- NiMnYP2 (I-4m2, tetragonal): PBEsol volume 14 Å3/atom
- Si3GeC6 (Cm): PBEsol volume 10 Å3/atom
- Rh8Ge (I4/mmm, tetragonal): HSE06 volume 14 Å3/atom
- C30H20 (P-1, triclinic), at 1 GPa: PET-OMAD-S+D3(BJ) (machine-learned potential) volume 9 Å3/atom
- C4Cl4S3 (P-1, triclinic), -1.5% biaxial strain in the (001) plane: HSE06+D3 volume 22 Å3/atom; vs experimental value: unstrained C4Cl4S3 (P-1): volume = 21.18 Å³/atom (180 K, diffraction)
- C4H10NO5Re (Pca2_1, orthorhombic): HSE06+D3 volume 9 Å3/atom; vs experimental value: volume = 9.40 Å³/atom (100 K, diffraction)
- Co2GdGe2 (I4/mmm, tetragonal): MACE-MPA-0 (machine-learned potential) volume 16 Å3/atom
- Mo4Al2Nb3 (P-3m1, trigonal), -1.5% uniaxial strain along [1-100]: r²SCAN volume 16 Å3/atom
- YGe3O6H3 (R3m): r²SCAN volume 15 Å3/atom
- HgCdSeTe (P3m1, trigonal): PBEsol volume 31 Å3/atom
- Pt6ZnMg (Fm-3m, cubic), -1.6% biaxial strain in the (111) plane: r²SCAN+SOC volume 15 Å3/atom
- Al12NiCo (P-1, triclinic), -1.2% uniaxial strain along [001]: PET-OMAD-S (machine-learned potential) volume 15 Å3/atom
- Cu6Sc2Ge (C2/m, monoclinic), -1.5% uniaxial strain along [100]: r²SCAN volume 14 Å3/atom
- Ta3W2C5 (R-3m, rhombohedral): PBEsol volume 11 Å3/atom
- Ta3W13 (Amm2): r²SCAN volume 16 Å3/atom
- Ir7Cu (Fm-3m, cubic): r²SCAN volume 14 Å3/atom
- Ag2Hg7 (P-31m, trigonal): PBEsol volume 21 Å3/atom
- TaNbW2Ru4Co8 (I4mm): PBEsol volume 12 Å3/atom
- X2 phase YSO, -1% biaxial strain in the (001) plane: SevenNet-l3i5 (machine-learned potential) volume 14 Å3/atom; vs experimental value: unstrained Y2SiO5 (C2/c): volume = 13.83 Å³/atom (diffraction)
- U2CoPtSn (Pmc21): PBEsol volume 19 Å3/atom
- Al2Ga5As5Sb2 (R3m, rhombohedral): PET-OMAD-S+D3(BJ) (machine-learned potential) volume 24 Å3/atom
- Al6C3N2 (R-3m, rhombohedral), at 12 GPa: PBEsol volume 11 Å3/atom; vs experimental value: Al6C3N2 (R-3m) at ambient pressure: volume = 11.08 Å³/atom (diffraction)
- Hg2Zn2Cd2S3Se3 (P1, triclinic), P1 order with 56% unlike pairs: Stillinger-Weber (force field) volume 25 Å3/atom
- Ag6GeSO8 (I41/amd), +0.5% biaxial strain in the (001) plane: MS-PBEl volume 14 Å3/atom; vs experimental value: unstrained Ag6GeSO8 (I41/amd): volume = 14.42 Å³/atom (diffraction)
- Ag2CdSnTe4 (I-42m), +1% uniaxial strain along [001]: PET-OMat-S (machine-learned potential) volume 35 Å3/atom
- AuPd2V (Cmcm, orthorhombic): SevenNet-0 (machine-learned potential) (remark: not the ground state) volume 16 Å3/atom
- Ga4Cd3PtSr2 (P-4m2, tetragonal): HISS volume 23 Å3/atom
- hcp rhodium metal: LDA volume 13 Å3/atom; vs experimental value: Rh (Fm-3m): volume = 13.75 Å³/atom (diffraction)
- Ga4AlB3Sb8 (Pmm2): r²SCAN volume 25 Å3/atom
- GaCdAgTe3 (Cc, monoclinic): PET-OMAD-S+D3(BJ) (machine-learned potential) volume 30 Å3/atom
- Sc2FeRu3C2P2 (Cm), +0.8% biaxial strain in the (100) plane: PBEsol volume 13 Å3/atom
- molybdenum diselenide (P-6m2, hexagonal), at 1 GPa: rev-vdW-DF2 volume 21 Å3/atom